Cu1 S1 Te1 Y1 in Cm | PET-MAD-S 1.6 (machine-learned potential) | S-wave velocity of the polycrystalline material 2.380 km/s | Debye temperature from elastic constants 274.1 K
Pt1 Ta1 in P4/nmm, under biaxial strain of +3% in the (100) plane, other dimensions fixed | HSE06 | lowest zone-center optical phonon frequency (negative if imaginary) 100.2 cm-1
CuAlSSe in I212121 | WC | atomic volume 20.1 A^3/atom
Br1 Ca3 Cl5 in Amm2 | PET-OMat-S (machine-learned potential) | Hill-averaged shear modulus GH 12.14 GPa | E_VRH 31.94 GPa | Voigt-Reuss-Hill Poisson ratio ν_VRH 0.316 | longitudinal wave velocity of the polycrystalline aggregate 4.056 km/s | S-wave velocity of the polycrystalline material 2.104 km/s | Debye temperature from elastic constants 238.5 K
Ti6HfAl in P-6m2, -0.5% biaxial strain in the (0001) plane | r²SCAN | cell parameter a 5.880 Å | unit-cell parameter c 4.699 Å | mass density 5.814 g/cc | ⟨dNN⟩ 2.895 Å | smallest first-neighbour distance of aluminum 2.887 Å | longest Al bond length in the first coordination shell 2.940 Å
Al3 Cd2 In1 O8 in R-3m | PBEsol | low-frequency dielectric constant 10.4
CsTlIn2I4 in P2/m, -1% uniaxial strain along [010] | PBEsol (remark: without LO-TO splitting) | highest-frequency Γ mode without LO–TO splitting 82 cm-1
Au2 Mg1 Se2 Si1 Te2 in C2 | PBEsol | S-wave velocity of the polycrystalline material 1.276 km/s | Debye temperature from elastic constants 143.2 K
B1 Ca2 Pt1 in R3m | HISS+SOC (remark: doubtful) | Fermi velocity averaged over the Fermi surface 4.748 10⁵ m/s
Al2 Na2 Po3 Te1 in Fmm2 | PBEsol (remark: doubtful) | hole effective mass (harmonic mean over directions) 0.386 m_e
Rh1 Sc2 Zn3 in R-3m | PET-OMat-S (machine-learned potential) (remark: without LO-TO splitting) | highest-frequency Γ mode without LO–TO splitting 284 cm-1
Zn4S3Se in P-4m2 | BLYP+U | atomic volume 21.4 A^3/atom
C1 Ga1 Hf1 Ta1 in P-3m1 | PBEsol | atomic volume 14.9 A^3/atom
Co2 Mo1 Nb2 Ta1 in Fmm2 | SevenNet-l3i5 (machine-learned potential) | E_form -0.19 eV atom⁻¹
Al5 Ga2 P7 in R3m | GFN1-xTB (tight binding) | atomic volume 21.7 A^3/atom
C1 Mn6 N1 Zn2 in Fm-3m | PBEsol | longitudinal wave velocity of the polycrystalline aggregate 7.027 km/s | S-wave velocity of the polycrystalline material 3.948 km/s | Debye temperature from elastic constants 596.6 K
Zr4AlN3 in Pm-3m | MACE-MPA-0 (machine-learned potential) | E_form -0.84 eV atom⁻¹
Co5 Ir1 Ti2 in Amm2 | HSE06 | E_form 0.10 eV atom⁻¹
Bi2 Hf1 Mg1 O6 in R3 | HSE06 | atomic volume 13.6 A^3/atom
As2 Ca1 in Cmcm | PBEsol (remark: doubtful) | electronic density of states near the Fermi level (within about 0.2 eV) 0.214 states/eV per atom
zinc molybdenum oxide (ZnMoO₄) in P2/c | r²SCAN (remark: without LO-TO splitting) | highest-frequency Γ mode without LO–TO splitting 879 cm-1 [experimental value: highest zone-centre phonon 878 cm⁻¹ (powder, FT-Raman)]
Al2O3 in R3m, +1.2% biaxial strain in the (10-10) plane | r²SCAN | calculated E_gap 4.99 eV [experimental value: unstrained Al2O3 (sapphire, R-3c): band gap 9.0 eV (300 K)]
eta-AuSn₄ in Ccce, +0.8% strain applied along the [001] axis | PET-OMat-S (machine-learned potential) | lowest zone-center optical phonon frequency (negative if imaginary) 26.96 cm-1
ordered Ag₂Te₀.₅Se₂.₅ in I4/m | TM (remark: doubtful: it includes the strain energy of another functional's geometry) | E_form -0.02 eV atom⁻¹
As2 Ga1 In3 P1 Sb1 in Cm | LDA | Hill-averaged shear modulus GH 28.38 GPa | E_VRH 73.45 GPa | highest zone-center phonon frequency of the computed cell 317.7 cm-1 | Voigt-Reuss-Hill Poisson ratio ν_VRH 0.294 | Vickers hardness predicted by an empirical model 4.286 GPa | longitudinal wave velocity of the polycrystalline aggregate 4.197 km/s
LaNiO3 in Imma, +2.25% shear strain between [010] and [001] | r²SCAN | lowest zone-center optical phonon frequency (negative if imaginary) 59.86 cm-1
Cl5 Cs2 Tl1 in I4mm | PET-OMAD-S (machine-learned potential) | E_form -1.43 eV atom⁻¹
Li3Lu3Zn2Ag in P-62m | MS-B86bl | E_form -0.17 eV atom⁻¹
Al1 In1 Sc1 Y1 in F-43m | HISS | lowest zone-center optical phonon frequency (negative if imaginary) 155.8 cm-1
CdZn3Te4 in R3m, +4.5% uniaxial strain along [11-20], other dimensions held | PBEsol | lowest zone-center optical phonon frequency (negative if imaginary) 29.07 cm-1
CdHg3ZnS5 in R3m, at 1.5 GPa | PET-OMat-S (machine-learned potential) | atomic volume 24.7 A^3/atom
Ag3 Au1 S2 in R32 | vdW-DF3-opt2 | E_form -0.06 eV atom⁻¹